Calculated properties

Task: estimate the DFT (r2SCAN) result for a (0001) slab of LuNi5 (P6/mmm, no. 191).
Answer: surface energy 2.26 J/m²

Task: estimate the perturbation theory (r2SCAN) result for Y2TeSe2 (Immm, no. 71).
Answer: electronic permittivity, as AMSET was given it 6.8

Q: What does r2SCAN with the coupling to phonons give for Sc5Se7 (C2/m, no. 12)?
A: The Sommerfeld coefficient γ in r2SCAN is 6.40 mJ/(mol K²).

Q: What does r2SCAN+rVV10 give for orpiment (diarsenic trisulfide)?
A: The bulk modulus is 21 GPa.
Measurements on As2S3 (P21/c) find a bulk modulus of 13.3 GPa (monoclinic alpha (orpiment), 300 K, high-pressure powder XRD).

Q: What does DFT (r2SCAN) give for GdTb(PO4)2 (I-4m2, no. 119) (remark: without scattering by spins)?
A: The lattice thermal conductivity along a at 300 K by the Boltzmann equation in r2SCAN is 13.17 W/(m K), the lattice thermal conductivity along b at 300 K by the Boltzmann equation in r2SCAN is 13.17 W/(m K), the lattice thermal conductivity along c at 300 K by the Boltzmann equation in r2SCAN is 17.28 W/(m K), the mean lattice thermal conductivity with one isotope of each element at 300 K by the Boltzmann equation in r2SCAN is 14.62 W/(m K) and the lattice thermal conductivity in its best direction at 300 K by the Boltzmann equation in r2SCAN is 17.28 W/(m K).

Task: estimate the DFT-PBEsol result for yttrium hexaboride (YB6) (Pm-3m, no. 221).
Answer: volume 9.7 Å³ per atom

Q: What does DFT (r2SCAN) give for Sn2Te5 (C2/m, no. 12)?
A: The shear modulus is 9 GPa and the Young's modulus is 23 GPa.

Task: estimate the r2SCAN+rVV10 result for CaCd2Se2S (Cmc21, no. 36).
Answer: theoretical band gap 2.13 eV

Q: What does hybrid DFT (HSE06) give for Li2Sn2S3 (C2/m, no. 12)?
A: The theoretical least direct gap is 1.05 eV.

Task: estimate the DFT (r2SCAN) result for Gd6TeO12 (R-3).
Answer: shear modulus 70 GPa and Young's modulus 181 GPa

Q: What does DFT (r2SCAN) give for Li2La2Si3 (Cmcm, no. 63)?
A: The bulk modulus is 66 GPa.

Task: estimate the r2SCANh result for Ba2CaTeO6 (Fm-3m).
Answer: theoretical band gap 5.22 eV